DFT results

[BEEF-vdW] VIn2F6 (space group C2/m), spins alternating (010) planes: maximum site-projected spin moment = 1.054 μB
[SevenNet-l3i5 (machine-learned potential)] ordered In0.625Ga0.375As (space group Pmm2), Pmm2 order with 38% unlike pairs: volume per atom = 27.4 Å^3/atom
[BEEF-vdW] Co2Pt4Ni3 (space group C2/m): net magnetization = 0.78 μB/atom
[PET-MAD-S 1.6 (machine-learned potential)] Bi2Ir2O7 (space group Fd-3m), +0.8% uniaxial strain along [111]: strain energy per atom = 0.660 meV/atom, applied uniaxial stress (σ > 0 for tension) = 1.999 GPa
[LDA] TiHf3C2Te2 (space group P-3m1): electronic DOS in a window of about ±0.4 eV centered on the Fermi energy = 0.281 states/eV per atom
[r²SCAN] AlFe2Mn (space group F-43m) (remark: not the ground state): electronic DOS in a window of about ±0.2 eV centered on the Fermi energy = 0.356 states/eV per atom, average electron speed at the Fermi level = 5.410 10⁵ m/s, spin polarization ratio near the Fermi energy = 8.33 %, shear modulus (VRH average) = 65.44 GPa, VRH-averaged elastic modulus E = 171.8 GPa, C11 = 188.5 GPa
[r²SCAN] CuAuY2 (space group Pmc21): E_f = -0.62 eV atom⁻¹
[mBEEF] AlZnNiSc (space group F-43m): volume per atom = 14.7 Å^3/atom
[HSE] In3Ru (space group P42/mnm), +0.75% biaxial strain in the (110) plane: ε⊥ (normal to the (110) plane) = -0.472 %
[MACE-MPA-0 (machine-learned potential)] Ba4TeSI2 (space group Imma): K0 = 26 GPa
[r²SCAN] SrPtIn6 (space group P4/mmm): E_f = -0.47 eV atom⁻¹
[PET-MAD-S 1.6 (machine-learned potential)] Zn2Rh3Sb (space group P-3m1), -2.4% uniaxial strain along [11-20]: strain energy per atom = 3.529 meV/atom, applied uniaxial stress (σ > 0 for tension) = -2.925 GPa
[r²SCAN+D3(BJ)] C5H3I2N (space group Fmm2), at 1 GPa: calculated band gap Eg = 3.02 eV
[r²SCAN] CoIrScB2 (space group I-4m2): electronic DOS in a window of about ±0.2 eV centered on the Fermi energy = 0.413 states/eV per atom, shear modulus (VRH average) = 127.1 GPa, VRH-averaged elastic modulus E = 316.2 GPa, C11 = 366.8 GPa, C12 = 167.5 GPa, C13 = 124.7 GPa
[HSE] Zr3AlO (space group Cmcm), +1.5% biaxial strain in the (001) plane: volume per atom = 17.4 Å^3/atom
[PBEsol+DMFT] Fe2YGe2 (space group I4/mmm), +2.25% biaxial strain in the (001) plane: calculated band gap Eg = 0.00 eV [observed: unstrained Fe2YGe2 (I4/mmm): band gap 0 eV (a metal, no gap)]